Benchmark for Zr2AlC MAX phase (P63/mmc)

Density: calculated: LDA 5.518 g/cm³; r²SCAN+rVV10 5.32 g/cm³; PBE 5.277 g/cm³; r2SCAN 5.29 g/cm³; PBEsol 5.406 g/cm³; r²SCANh 5.31 g/cm³ | lab: 5.3 g/cm³ (theoretical density from lattice parameters)
Lattice constant c: calculated: PBEsol 14.52 Å; LDA 14.39 Å; r2SCAN 14.59 Å; PBE 14.61 Å | lab: 14.57 Å (powder XRD); 14.56 Å; 14.571 Å (polycrystal, XRD)
Lattice constant a: calculated: PBE 3.319 Å; r2SCAN 3.319 Å; LDA 3.27 Å; PBEsol 3.29 Å | lab: 3.323 Å (powder XRD); 3.324 Å (polycrystal, XRD); 3.32 Å